Computed values

- YAl2N3 (yttrium aluminum nitride) (Cmc21), (110) surface plane, 5.0-Å-thick slab: DFT-PBEsol electron affinity 1.75 eV
- MoCoNi3Si7 (molybdenum cobalt nickel silicide) (R3m), neutral Co self-interstitial, 36-atom supercell, elemental reference states: DFT-r2SCAN defect formation energy -0.48 eV
- ZrMoN2 (zirconium molybdenum nitride) (P-6m2): PET-OMAD-S (machine-learned potential) lowest optical phonon at the zone centre (negative if imaginary) 176.9 cm⁻¹
- LiSrTiH6 (lithium strontium titanium hydride) (F-43m), Cd at the Li position, 1 out of 4: DFT-PBE net spin moment of the cell 5.001 μB, largest spin moment on one atom 0.927 μB
- nickel monoaluminide (R-3m): MACE-MPA-0 (machine-learned potential) volume 12.5 Å³/atom; vs expt.: NiAl (Pm-3m): volume = 11.96 Å³/atom (diffraction)
- Cu4Al3 intermetallic (R-3m), Ge at the Al position (next to 9 Al and 3 Cu), 8.33% Ge doping: DFT-r2SCAN density of states within about 0.4 eV of the Fermi level 0.293 states/eV per atom
- PbSnSSe (R3m), (11-20) surface plane, 4.2-Å-thick slab: DFT-PBE electron affinity 3.31 eV
- SnGe (tin germanide) (P3m1), Si at the Ge position (next to 4 Ge), 1 out of 12: optB88-vdW density of states within about 0.4 eV of the Fermi level 0.154 states/eV per atom
- TaNbMo3 intermetallic (R3m): DFT-PBE computed band gap 0.00 eV
- CoNiGeSi (Pmc21): DFT-PBEsol energy of formation -0.44 eV/atom
- 2H-tungsten disulfide (P63/mmc), 2D sheet, thickness 1 layer: vdW-DF2 mean electron mass 0.35 m_e
- HfTiGe2Si2 (C2), (100) surface, 8.8 Å film: RPBE computed band gap 0.00 eV